Benchmark for P (P-1)

Volume. Calculations give 22.99 Å³/atom with HSE06+D3. Experiment gives 26.47 Å³/atom (158 K, diffraction).

Density. Calculations give 2.24 g/cm³ with HSE06+D3. Measurements give 1.88 g/cm³ (β white, low-temperature phase, actual measurement temperature unclear).

Band gap. Calculations give 3.21 eV with HSE06+D3. Experiment gives 1.9 eV (fibrous red phosphorus).